{"formula": "hexagonal RbVBr3", "sg": "P63/mmc, hexagonal", "xc": "GGA-PBEsol", "remark": "not the ground state", "average volume per atom [A^3/atom]": 29.4, "lab value": "volume 29.85 Å³/atom (diffraction)"}
{"formula": "tetragonal Y2AgSn", "sg": "P4/mmm, tetragonal", "xc": "HSE", "lowest q = 0 optical phonon frequency ν_opt (minus sign if imaginary) [cm⁻¹]": 43.23}
{"formula": "orthorhombic In3Al2As2Bi3", "sg": "Imm2, orthorhombic", "case": "constrained to the In3Al2As2Sb3 lattice", "xc": "HSE", "calculated VBM–CBM gap [eV]": 0.00}
{"formula": "monoclinic Ba2AgAuO4", "sg": "C2/m, monoclinic", "xc": "r²SCAN-L", "remark": "doubtful", "hole conductivity effective mass (directional harmonic mean) [m_e]": 1.515}
{"formula": "Mn2CoGa", "sg": "F-43m", "case": "+2.4% biaxial strain in the (111) plane, other dimensions held", "xc": "GGA-PBEsol", "remark": "doubtful; without LO-TO splitting", "ω_max(Γ) [cm⁻¹]": 280}
{"formula": "Cu10SnGe", "sg": "C2/m", "case": "at 3 GPa", "xc": "r²SCAN", "d_max from Sn to its first coordination shell [Å]": 2.677, "relative change in volume ΔV/V_0 [%]": -1.975}
{"formula": "orthorhombic Sr2PdPtPb6", "sg": "Amm2, orthorhombic", "xc": "GGA-PBEsol", "remark": "without LO-TO splitting", "ω_max(Γ) [cm⁻¹]": 168}
{"formula": "orthorhombic V6AlZn", "sg": "Amm2, orthorhombic", "xc": "HSE", "calculated VBM–CBM gap [eV]": 0.00}
{"formula": "SrAgSi3", "sg": "I4mm", "case": "+2.4% biaxial strain in the (110) plane", "xc": "PET-MAD-S 1.6 (machine-learned potential)", "lowest q = 0 optical phonon frequency ν_opt (minus sign if imaginary) [cm⁻¹]": 80.17}
{"formula": "tetragonal HfRhPdZn", "sg": "I-4m2, tetragonal", "case": "constrained to the HfRhNiZn lattice", "xc": "GGA-PBEsol", "e-ph resistivity at 300 K (I ∥ ab) [μΩ·cm]": 29.43, "phonon-limited resistivity along the c axis at 300 K [μΩ·cm]": 3.742, "dimensionless electron–phonon coupling λ_el-ph": 0.187, "average distance an electron travels between collisions at 300 K [nm]": 15.27}
{"formula": "orthorhombic ordered Sn0.5Ge2.5C", "sg": "Cmm2, orthorhombic", "case": "pressure: 2 GPa", "xc": "HSE12s", "average volume per atom [A^3/atom]": 17.6}
{"formula": "monoclinic RbAgAsCl6", "sg": "C2, monoclinic", "xc": "SevenNet-l3i5 (machine-learned potential)", "formation energy from the elements [eV atom⁻¹]": -0.91}